Computed values

| Compound | Space group | Method | Result | lab value |
|---|---|---|---|---|
| Sr4SbS2 | Cmcm | r2SCAN+rVV10 | calculated band gap 0.4 eV | - |
| PdCaO3 | P21/m | DFT (r2SCAN) | electron mass (along b) 1.7 m_e; electron mass (at 8° from the normal to the ab plane) 3.0 m_e; electron mass (at 8° from a) 5.5 m_e | - |
| Al2PtLaGe | I4mm | DFT (r2SCAN) | electrons per atom (filled shells, Al 3p) 2.0; band centre from the Fermi level (filled shells, Al 3p) -3.67 eV; electrons per atom (filled shells, Ge 4s) 1.3; band centre from the Fermi level (filled shells, Ge 4s) -8.82 eV; electrons per atom (filled shells, Ge 4p) 2.9; band centre from the Fermi level (filled shells, Ge 4p) -3.08 eV | - |
| ordered YPt2In0.5Al1.5 | P-4m2 | DFT (r2SCAN) | absorption of a small sphere in water (400 to 700 nm) 25 μm²/μm³; absorption of a small sphere in water (700 to 1350 nm) 5.1 μm²/μm³ | - |
| Mn4Na3Te6 | C2/m | r2SCAN+rVV10 | bulk modulus 22 GPa | - |
| C7H8AgN3O4 | P-1 | r2SCAN+rVV10 | volume 10 Å³ per atom | volume 9.93 Å³/atom (173 K, diffraction) |
| CaScNi2P2 | P-3m1 | DFT (r2SCAN) | permittivity at 633 nm (ε1) 3.2; permittivity at 633 nm (ε2) 8.9 | - |
| AlNS2Cl6 | P21/m | r2SCAN+rVV10 | field gradient Vzz (N) -8.49 ×10²¹ V/m²; field gradient's asymmetry (N) 0.02; quadrupole coupling size (N) 4.20 MHz; highest NQR line (N) 3.17 MHz | - |